Formula, Symmetry, System, Method, Remark, Result, experiment
AlLi2O4Sc, I-42m, -, DFT (PBEsol), -, static εr 7.2, -
Cu2RhZn4, I4/mmm, at the lattice parameters of RhPt2Zn4, AM05, -, "near-Fermi-level density of states (DOS, window half-width ≈ 0.2 eV) 0.305 states/eV per atom", -
NaAgGa2S4, I-4, -, DFT-LDA, -, E_f -0.80 eV atom⁻¹, -
Rb4IrO4, C2/m, -, vdW-DF-C09, doubtful: it includes the strain energy of another functional's geometry, E_f -1.46 eV atom⁻¹, -
Pt2CdZn, Pmmm, -, DFT-LDA, without LO-TO splitting, highest phonon wavenumber at q = 0 (without LO–TO splitting) 209 cm-1, -
O5Ta2, Cmmm, +3% shear deformation between [001] and [100], r2SCAN meta-GGA, doubtful: two programs disagree under PBEsol, static εr 315.0, unstrained O5Ta2 (phase not stated): static permittivity 24 (approximate value)
Al2Y, P6/mmm, "+2% (0001) biaxial strain, out-of-plane dimension fixed", DFT-LDA, -, softest optical mode frequency at q = 0 (negative if unstable) 152.7 cm-1, -
rock-salt HfN, -, +1.8% shear deformation between [110] and [001], r2SCAN meta-GGA, without LO-TO splitting, highest phonon wavenumber at q = 0 (without LO–TO splitting) 494 cm-1, -
CGe4Sn3, P3m1, uniaxial [0001] strain of +2%, HSE06 hybrid DFT, -, atomic volume 24.3 Å³ per atom, -
Ag2CuIn, P4/mmm, -, HSE03, -, calculated E_gap 0.00 eV, -
AlGaPbSe4, P4/nbm, -, PET-MAD-S 1.6 (machine-learned potential), -, atomic volume 26.6 Å³ per atom, -
Cd2Cu2SiGe, P-6m2, -, DFT (PBEsol), doubtful, unit-cell parameter c 6.879 Å, -
Ba2Br2MgS2, I4/mmm, (100) in-plane biaxial strain of -2%, DFT (PBEsol), -, static εr 13.2, -
MoRh2W, Pmmm, -, DFT (PBEsol), -, E_f -0.20 eV atom⁻¹, -
Al2GeMgO6, R3, -, TASK, -, harmonic mean of the directional hole effective masses 2.359 mₑ, -
orthorhombic LiMgN, -, -, HSE12, -, calculated E_gap 3.84 eV, "LiMgN (alloy, Fm-3m): band gap 3.2 eV (photoacoustic spectroscopy)"